We ran r2SCAN+rVV10 on KN2H6I (C2/c, no. 15) and found that its nearest neighbours (N–H) is 1.02 Å, its nearest neighbours (K–N) is 2.88 Å and its nearest neighbours (H–I) is 2.93 Å.
When Zr2YCa3N6 (C2/m, no. 12) is calculated with DFT-r2SCAN, the unscreened plasma energy of free electrons is 2.41 eV, the least unscreened plasma energy over polarisations is 2.31 eV, the lowest plasmon is 12.93 eV, the sunlight absorbed by an opaque piece is 71 %, the daylight through a 10 nm film is 54 % and the width of hyperbolic range is 0.00 eV.
We ran DFT-r2SCAN on CuCo2La (R-3m, no. 166) and found that its mean Bader basin volume (La) is 24.4 Å³, its mean Bader basin volume (Co) is 16.0 Å³ and its mean Bader basin volume (Cu) is 16.8 Å³.
When K2RaTa2O7 (I4/mmm) is calculated with r2SCAN shifted to the HSE06 gap, the refractive index at long wavelengths is 1.98, the electronic permittivity is 3.90, the refractive index at 589 nm is 2.02, the birefringence at long wavelengths is 0.039, the birefringence at 589 nm is 0.038 and the Abbe number is 31.
When NiTaP2 (Pnma, no. 62) is calculated with DFT-r2SCAN, the elastic constant (C11) is 298 GPa, the elastic constant (C12) is 125 GPa, the elastic constant (C13) is 129 GPa, the elastic constant (C22) is 378 GPa, the elastic constant (C23) is 135 GPa and the elastic constant (C33) is 305 GPa.
When SmSI (R-3m, no. 166) is calculated with r2SCAN+rVV10, the electrons per atom (filled shells, Sm 5d) is 1.8, the electrons per atom (filled shells, S 3p) is 4.7, the band centre from the valence band top (filled shells, S 3p) is -2.05 eV, the electrons per atom (filled shells, I 5p) is 5.3 and the band centre from the valence band top (filled shells, I 5p) is -1.66 eV.
When AuBiF6 (P41212, no. 92) is calculated with DFT-HSE06, the calculated least direct gap is 2.98 eV, the calculated band gap with spin-orbit coupling is 2.96 eV and the calculated least direct gap with spin-orbit coupling is 2.96 eV.
When Mo16YO44 (P1, no. 1) is calculated with r2SCAN+U, the electron density of states mass is 2.7 m_e, the effective density of conduction states at 300 K is 1.1e+20 per cm³, the distance to the next conduction band of its spin is 0.04 eV, the distance to the conduction bottom of the other spin is 0.07 eV, the hole mass is 5.7 m_e and the hole density of states mass is 3.5 m_e.
We ran r2SCAN+rVV10 on GaGeAsSe (P3m1, no. 156) and found that its mean Bader basin volume (Ga) is 16.3 Å³, its mean Bader basin volume (Ge) is 20.9 Å³, its mean Bader basin volume (As) is 29.0 Å³ and its mean Bader basin volume (Se) is 31.6 Å³.
We ran r2SCAN+U on FeAg3F8 (P1, no. 1) and found that its magnetic moment is 0.00 μB/atom.
We ran DFT-r2SCAN on ScWB4 (Immm) and found that its electrons per atom (filled shells, Sc 3d) is 2.0, its band centre from the Fermi level (filled shells, Sc 3d) is -4.19 eV, its electrons per atom (filled shells, W 5d) is 4.8, its band centre from the Fermi level (filled shells, W 5d) is -4.25 eV, its electrons per atom (filled shells, B 2p) is 2.5 and its band centre from the Fermi level (filled shells, B 2p) is -5.82 eV.
When SnTa3Te6 (P63/mcm) is calculated with r2SCAN+rVV10, the plasma frequency is 1.91 eV, the rms Fermi velocity is 3.25 ×10⁵ m/s, the resistivity times mean free path is 44.1 ×10⁻¹⁶ Ω m², the lowest plasma frequency is 0.96 eV, the highest plasma frequency is 2.24 eV and the resistivity times mean free path along best axis is 32.0 ×10⁻¹⁶ Ω m².
We ran DFT-r2SCAN on Sr3Na5 (P4/mmm, no. 123) and found that its mean interband ε2 from 800 to 2500 nm is 17.
When YScMg4Zn2 (P-4m2) is calculated with DFT-r2SCAN, the calculated band gap is 0.00 eV.
When C10H13NO3 (P-1, no. 2) is calculated with r2SCAN+rVV10, the distance to the next valence band is 0.06 eV.
When CdTe is calculated with DFT-HSE06, the calculated band gap is 1.57 eV. When CdTe (F-43m) is measured, the band gap is 1.44 eV.